In the lab, Bi2Ga4O9 (Pbam) shows a volume of 12.65 Å³/atom (293 K, diffraction). With r²SCAN, we obtain for mullite-type Bi2Ga4O9 a volume of 13.0 Å³/atom.
With r²SCAN+rVV10, we obtain for η-Hf3N2 (R-3m) a volume of 13.8 Å³/atom.
Calculations on CoNi3Si8 (P4/mmm) with r²SCAN yield a volume of 12.8 Å³/atom.
With r²SCAN, we obtain for Hf6ZnAl2 (I4/mmm) a volume of 19.9 Å³/atom.
With r²SCAN, we obtain for Ta3Re2CoSi3 (P-62m) a volume of 14.4 Å³/atom.
Calculations on ordered InBr0.5Cl0.5 (Amm2) with r²SCAN+rVV10 yield a volume of 29.7 Å³/atom.
Calculations on Y3N2 (R-3m) with r²SCAN+rVV10 yield a volume of 18.3 Å³/atom.
With r²SCAN, we obtain for Na7CuTe2O10 (P-1) a volume of 12.2 Å³/atom.
Calculations on Ti4Co2O (Fd-3m) with r²SCAN yield a volume of 12.6 Å³/atom.
Calculations on CrB-type HfNi with r²SCAN yield a volume of 15.9 Å³/atom.
Calculations on Ti4GaC5 (P3m1) with r²SCAN yield a volume of 10.6 Å³/atom.
Calculations on Ni9AlGe2 (P4/mmm) with r²SCAN yield a volume of 11.0 Å³/atom.
Calculations on Ti6Ga3N2 (P6_3/mcm) with r²SCAN yield a volume of 14.3 Å³/atom.
With r²SCAN, we obtain for Ba2BN2F (Pnma) a volume of 19.5 Å³/atom.
Calculations on Mn2Fe3B2 (I4_1/amd) with r²SCAN yield a volume of 9.8 Å³/atom.
Calculations on TiRh4Al (P4/mmm) with r²SCAN yield a volume of 13.8 Å³/atom.
With r²SCAN, we obtain for Hf3Ta5C4 (Pmc2_1) a volume of 14.6 Å³/atom.
Calculations on hafnium carbodiimide (Pbcn) with r²SCAN yield a volume of 16.2 Å³/atom.
Calculations on CoNi (Pmma) with r²SCAN yield a volume of 10.6 Å³/atom.
With r²SCAN, we obtain for Ti15C8 (Cm) a volume of 12.9 Å³/atom.
As measured, Pd3P (Pnma) has a volume of 14.35 Å³/atom (diffraction). With r²SCAN, we obtain for Pd3P (Pnma) a volume of 14.7 Å³/atom.
Calculations on Na3Mg2Zn2Al3S10 (I-42d) with r²SCAN yield a volume of 22.0 Å³/atom.
Calculations on InGeSbO6 (P321) with r²SCAN+rVV10 yield a volume of 11.1 Å³/atom.
Calculations on Bi2Mg4O9 (P-3c1) with r²SCAN yield a volume of 11.5 Å³/atom.